Calculations on VMo₅Ge₂ (#115) with MACE-MPA-0 (machine-learned potential) yield a volume of 15.0 Å³ per atom.
Calculations on UIrSi (#62) ((001) plane strained biaxially by +0.5%) with PBEsol yield a volume of 17.4 Å³ per atom.
Calculations on 1T-vanadium(IV) telluride (#164) ((0001) plane strained biaxially by -3%) with rev-vdW-DF2 yield a volume of 24.5 Å³ per atom. When unstrained VTe2 (C2/m) is measured, the volume is 24.47 Å³/atom (diffraction).
Calculations on Mg₃CdHf₄Co₆ (#6) with vdW-DF2 yield a volume of 17.3 Å³ per atom.
Calculations on Hf₂TiVO₈ (#25) (-1.6% uniaxial strain parallel to [010]) with PET-OMat-S (machine-learned potential) yield a volume of 12.8 Å³ per atom.
Calculations on CrMn₂Co (#225) ((110) plane strained biaxially by +1.6%) with PET-OMat-S (machine-learned potential) yield a volume of 12.2 Å³ per atom.
Calculations on C₂H₆N₄Se₂ (#14) with rev-vdW-DF2 yield a volume of 11.4 Å³ per atom.
With r2SCAN+D3(BJ), we obtain for xenon (#194) a volume of 61.1 Å³ per atom.
Calculations on cadmium monoxide (#225) ((001) plane strained biaxially by -1%) with PBEsol yield a volume of 12.8 Å³ per atom. As measured, unstrained CdO (Fm-3m) has a volume of 12.94 Å³/atom (diffraction).
Calculations on Be2Zn2STe3 (R3m) with PET-MAD-S 1.6 (machine-learned potential) yield a volume of 23.3 Å³ per atom.
With LDA, we obtain for HfMnGaC (#187) (ISPIN = 1) a volume of 12.8 Å³ per atom.
With r2SCAN+D3(BJ), we obtain for AsI₂ (#2) a volume of 38.7 Å³ per atom.
With MEAM (force field), we obtain for Fe₃Pd₅ (#123) (-1.6% uniaxial strain parallel to [100]) a volume of 13.9 Å³ per atom.
With MACE-MPA-0 (machine-learned potential), we obtain for Ti₃Co₂NiSi₃ (#156) a volume of 14.5 Å³ per atom.
With SevenNet-0 (machine-learned potential), we obtain for Fe₅Ru₄Si₃ (#44) a volume of 12.4 Å³ per atom.
With optB88-vdW, we obtain for COTe (#160) (+2% uniaxial strain parallel to [112̄0]) a volume of 27.2 Å³ per atom.